Calculations on V4NbC4 (I4/m) with LDA (remark: doubtful: it includes the strain energy of another functional's geometry) yield a heat of formation of -0.56 eV/atom. With vdW-DF-cx, we obtain for As₂Na₂Th (P3̄m1) a heat of formation of -0.81 eV/atom. With MACE-MPA-0 (machine-learned potential), we obtain for Nb₂Si₂TiZr (I4mm) a heat of formation of -0.66 eV/atom. Calculations on AlAsGa₃Sb₃ (Pmm2) with AM05 yield a heat of formation of -0.17 eV/atom. With PET-OMat-S (machine-learned potential), we obtain for IrW (P4/mmm) a heat of formation of -0.28 eV/atom. With rVV10, we obtain for Cd₅SSe₃Te (I4mm) (remark: doubtful: it includes the strain energy of another functional's geometry) a heat of formation of -0.42 eV/atom. Calculations on ordered CdS₀.₂₅Se₀.₇₅ (Pmn2₁) with r2SCAN+SOC (remark: doubtful: it includes the strain energy of another functional's geometry) yield a heat of formation of -0.77 eV/atom. With r2SCAN+D4, we obtain for Bi2OSe2 (C2/m) (remark: doubtful: it includes the strain energy of another functional's geometry) a heat of formation of -0.72 eV/atom. With PET-MAD-S 1.6 (machine-learned potential), we obtain for AcCs₂LaS₂Se₂ (P2/m) a heat of formation of -2.14 eV/atom. With r2SCAN+D3(BJ), we obtain for CsRbSrSe2O8 (R3m) a heat of formation of -1.73 eV/atom. With GGA-PBEsol, we obtain for stannite-type Cu₂HgSnTe₄ a heat of formation of -0.12 eV/atom. Calculations on VCr (Pm-3m) with r²SCAN yield a heat of formation of 0.05 eV/atom. Calculations on S₅SeSr₆ (C2/m) with HSE06 yield a heat of formation of -2.30 eV/atom. With vdW-DF2, we obtain for CuAgGa4As2Te4 (C222) a heat of formation of -0.28 eV/atom. Measurements on Ni3Ti (P63/mmc) find a formation enthalpy of -140.3 kJ/mol. With RPA@r2SCAN, we obtain for gamma′-Ni₃Ti a heat of formation of -0.42 eV/atom. Calculations on GaPdY₂ (Amm2) with LDA yield a heat of formation of -0.78 eV/atom. Calculations on As₂B₃InN₂ (P3m1) with GGA-PBEsol yield a heat of formation of 0.13 eV/atom. With LDA, we obtain for ordered TiS₀.₅Se₁.₅ (P3̄m1) a heat of formation of -1.23 eV/atom. Experimentally, MoTe2 (P21/m) has a formation enthalpy of -0.2902 eV/atom (powder, 298.15 K, quoted from O'Hare and Hope). Calculations on hexagonal MoTe₂ with r2SCAN+rVV10+SOC yield a heat of formation of -0.30 eV/atom. Calculations on ordered Mg₀.₄Cd₀.₆S (Cm) with r²SCAN yield a heat of formation of -1.16 eV/atom. With GGA-PBEsol, we obtain for HgMg₂Se₃TeZn (Pmm2) a heat of formation of -0.72 eV/atom. With SevenNet-l3i5+D3(BJ) (machine-learned potential), we obtain for AsF₂S₂Sb (Pmn2₁) (remark: doubtful: it relaxed to a cell whose proportions differ from the given one's by over 8%) a heat of formation of -1.11 eV/atom. With r²SCAN, we obtain for BaBr₆NiZn (P312) a heat of formation of -1.46 eV/atom. Calculations on HgZn3S4 (Cm) with rMS-RPBEl yield a heat of formation of -0.51 eV/atom. With MACE-MPA-0+D3(BJ) (machine-learned potential), we obtain for BrIO₂Y₂ (C2/m) a heat of formation of -3.09 eV/atom. Calculations on Cd2Si2P3As (C2) with HSE06 yield a heat of formation of -0.26 eV/atom. Calculations on IMgSbSe₂ (C2/m) with MACE-MPA-0 (machine-learned potential) yield a heat of formation of -0.75 eV/atom. With LDA, we obtain for Mn₃Pt (P4mm) (remark: not the ground state) a heat of formation of -0.08 eV/atom. Calculations on As₅BGa₃In (R3m) with HSE06 (remark: doubtful: it includes the strain energy of another functional's geometry) yield a heat of formation of -0.20 eV/atom. Calculations on S₂SeTeTi₂ (P3m1) with r2SCAN+rVV10+SOC yield a heat of formation of -1.32 eV/atom. Calculations on AlCu₂Ni (P4/mmm) with RPA@r2SCAN yield a heat of formation of -0.26 eV/atom. With HSE06, we obtain for LiRhS₂ (R3̄m) a heat of formation of -0.97 eV/atom.